Calculated properties

PET-OMat-S (machine-learned potential) predicts that monoclinic CoFe<sub>2</sub>Au<sub>6</sub>Zr<sub>3</sub> in C2/m has a K<sub>0</sub> of 115 GPa.

SevenNet-0+D3(BJ) (machine-learned potential) predicts that trigonal Li<sub>2</sub>SiF<sub>6</sub> in P-31m has a K<sub>0</sub> of 66 GPa.

LDA predicts that cubic AuCs<sub>3</sub>O in Pm-3m has a K<sub>0</sub> of 20 GPa.

PET-OMat-S (machine-learned potential) gives rhombohedral Pb<sub>5</sub>SSe<sub>3</sub>Te in R3m a K<sub>0</sub> of 43 GPa.

PBEsol predicts that monoclinic NbYO<sub>4</sub> in P2<sub>1</sub>/c has a K<sub>0</sub> of 180 GPa.

PET-MAD-S 1.6 (machine-learned potential) predicts that rhombohedral Cu<sub>2</sub>AgBa<sub>2</sub> in R-3m has a K<sub>0</sub> of 19 GPa.

PET-MAD-S 1.6 (machine-learned potential) predicts that ScGaAl2N4 in P-42m has a K<sub>0</sub> of 181 GPa.

PBEsol gives Ba2Ge3Si in P-6m2 a K<sub>0</sub> of 45 GPa.

MACE-MPA-0 (machine-learned potential) gives hexagonal GaAuV in P-62m (remark: not the ground state; doubtful: it relaxed to a cell whose proportions differ from the given one's by over 8%) a K<sub>0</sub> of 116 GPa.

SevenNet-l3i5 (machine-learned potential) predicts that ScGa3O6 in P-6m2 has a K<sub>0</sub> of 172 GPa.

HSE06 predicts that tetragonal In<sub>2</sub>BaO<sub>4</sub> in I4<sub>1</sub>/amd has a K<sub>0</sub> of 123 GPa.

MACE-MPA-0 (machine-learned potential) gives monoclinic MgNi<sub>4</sub>Sb in C2/m (remark: doubtful) a K<sub>0</sub> of 130 GPa.

r²SCAN gives tetragonal Ni<sub>4</sub>Ru<sub>3</sub>Co in P4/mmm (remark: doubtful: the cell isn't fully relaxed) a K<sub>0</sub> of 247 GPa.

GFN1-xTB (tight binding) gives tetragonal Al<sub>4</sub>PAs<sub>2</sub>Sb in P-42m a K<sub>0</sub> of 70 GPa.

MACE-MPA-0 (machine-learned potential) gives YAlO3 in P3m1 a K<sub>0</sub> of 83 GPa. Measurements on YAlO3 (Pnma) find a bulk modulus of 192 GPa (isothermal equation of state from diffraction to 8.8 GPa).

LDA predicts that CsCl-type CsI in Pm-3m (external pressure of 0.5 GPa) has a K<sub>0</sub> of 19 GPa. Measurements on CsI (CsCl structure, Pm-3m) find a bulk modulus of 12.47 GPa (Murnaghan fit to 45 kbar, piston displacement compression).